Computed values

Q: What does r2SCAN give for Ba3RhVO7 [I4mm]?
A: The theoretical band gap is 0.0 eV.

Q: What does HSE06 give for PTO [R3m] (constrained to the BaTiO3 lattice)?
A: The theoretical band gap is 3.8 eV.

Q: What does HSE06 give for GeBi2Te4 [R-3m] (at 3 GPa)?
A: The theoretical band gap is 0.7 eV.
In the lab, GeBi2Te4 (trigonal, R-3m) at ambient pressure shows a band gap of 0.19 eV.

Q: What does HSE06@PBE give for orthorhombic SiP2 [Pbam] (+1.5% shear strain between [010] and [001])?
A: The theoretical band gap is 1.9 eV.
Experiment gives unstrained SiP2 (Pbam) an optical gap of 1.89 eV (300 K, optical absorption).